Simulation summary

We ran r²SCAN on CaIr<sub>2</sub>Ti<sub>2</sub> [I4/mmm] and found that its calculated band gap is 0.00 eV.
We ran HSE06 on the lead hafnium oxide(11-20) surface [R-3] (5.6 Å thick film) and found that its calculated band gap is 4.01 eV. When bulk PbHfO3 (perovskite, Pbam) is measured, the band gap is 3.4 eV (optical measurement).
We ran HSE06 on a (110) film of CaSc4Pd5 (about 9 Å thick (on the ordered crystal's own axes), with La for the outermost Ca) and found that its calculated band gap is 0.00 eV.
When the Li<sub>2</sub>NaSb(110) surface [Fm-3m] (21.5 Å thick film) is calculated with HSE06, the calculated band gap is 1.36 eV.